DFT results

Task: estimate the GW (G₀W₀@r2SCAN) result for In2TeSe in R3m.
Answer: calculated smallest direct gap 0.931 eV

Q: What does DFT-HSE06 give for Al4N3P in Cm (+2.25% shear strain between [010] and [100])?
A: The calculated smallest direct gap is 1.296 eV, the ΔE vs. the undeformed cell is 1.811 meV/atom and the shearing stress is 2.054 GPa.

Q: What does PBE0 give for MgSc2ZrN4 in I-42m, no. 121?
A: The calculated smallest direct gap is 4.277 eV, the G_Hill is 51.19 GPa, the Hill Young's modulus EH is 137.1 GPa, the elastic stiffness coefficient c11 is 174.3 GPa, the elastic stiffness coefficient c12 is 123.5 GPa and the elastic stiffness coefficient c13 is 125.0 GPa.

Q: What does DFT-HSE06 give for BeB2C2 in Pnnm, no. 58?
A: The calculated smallest direct gap is 2.635 eV.

Task: estimate the DD-PBE0 result for Li3POSe3 in Cm, no. 8.
Answer: calculated smallest direct gap 4.103 eV

Task: estimate the DSH result for rhombohedral bismuth ferrite in R3c, no. 161.
Answer: calculated smallest direct gap 4.522 eV and largest on-site spin moment 4.334 Bohr magnetons
In the lab, BiFeO3 (R3c) shows an ordered moment of 4.11 μB (rhombohedrally distorted perovskite, single crystal, for Fe).

Task: estimate the mBEEF result for MgCd2Be2Te5 in I-4m2, no. 119 (applied [001]–[110] shear of +2.25%).
Answer: calculated smallest direct gap 2.153 eV

Task: estimate the DD-PBE0 result for CdZn5S4Se2 in P3m1.
Answer: calculated smallest direct gap 1.976 eV

Task: estimate the DFT-r2SCAN result for Y2AgP2O in C2/m (remark: doubtful: the gap is so narrow that the bands may be crossed or inverted).
Answer: calculated smallest direct gap 0.181 eV

Q: What does DFT-HSE06 give for lanthanum scandate (LaScO3) in R3c, no. 161 (constrained to the YScO3 lattice)?
A: The calculated smallest direct gap is 6.133 eV.
In experiments on unstrained LaScO3 (Pnma), the band gap is 6.0 eV (onset of optical conductivity).

Task: estimate the DFT-r2SCAN result for GaAlN2 in P4/nmm, no. 129 (applied [110]–[001] shear of +4.5%).
Answer: calculated smallest direct gap 2.640 eV

Q: What does SCAN+rVV10 give for Tl2ZnGeS4 in I-42m, no. 121 (constrained to the Tl2CdGeS4 lattice)?
A: The calculated smallest direct gap is 1.095 eV.

Task: estimate the DSH result for LaFBr2 in P63/mmc (-1.5% uniaxial strain along [11-20]).
Answer: calculated smallest direct gap 6.450 eV

Task: estimate the CAM-B3LYP result for CdAlSbSe in R3m, no. 160 ((0001) biaxial strain, ε∥ = -3%, ε⊥ = 0).
Answer: calculated smallest direct gap 3.771 eV, ΔE vs. the undeformed cell 22.83 meV/atom and mean in-plane stress σ∥ (positive = tensile) -4.481 GPa

Q: What does M06-2X give for In2GaAl3As6 in P-4m2, no. 115?
A: The calculated smallest direct gap is 4.101 eV.

Q: What does DD-r2SCANH give for CsAcS2 in P6_3/mmc, no. 194?
A: The calculated smallest direct gap is 4.655 eV.

Q: What does DFT-PBEsol give for Ag2CdGeSeTe3 in Cm, no. 8 (+2% [100] uniaxial strain) (remark: doubtful: the gap is so narrow that the bands may be crossed or inverted)?
A: The calculated smallest direct gap is 0.051 eV.

Q: What does MS1 give for Ag2HgGeS4 in I-4, no. 82?
A: The calculated smallest direct gap is 0.742 eV.

Q: What does AM05 give for MgO2 in Pa-3 (+1.5% uniaxial strain along [001])?
A: The calculated smallest direct gap is 4.005 eV.
Experimentally, MgO2 (Pa-3) has an optical gap of 4.41 eV (nanostructure, UV-Vis absorption).

Q: What does DFT-HSE06 give for alpha-cadmium sulfate?
A: The calculated smallest direct gap is 5.449 eV.

Task: estimate the DFT-HSE06 result for GaAl2B2Sb5 in R3m, no. 160.
Answer: calculated smallest direct gap 0.178 eV

Q: What does rev-vdW-DF2 give for Na2CdSiSe4 in I-4?
A: The calculated smallest direct gap is 1.801 eV.

Q: What does DFT-HSE06 give for RbBaP in F-43m?
A: The calculated smallest direct gap is 1.891 eV and the hole effective mass (harmonic mean over directions) is 1.187 m_e.

Q: What does DFT-HSE06 give for beta-hafnium molybdate in C2/c, no. 15 (+3% strain along the [100] axis, no transverse cell relaxation)?
A: The calculated smallest direct gap is 4.518 eV, the ΔE vs. the undeformed cell is 6.790 meV/atom and the uniaxial stress (tension positive) is 5.428 GPa.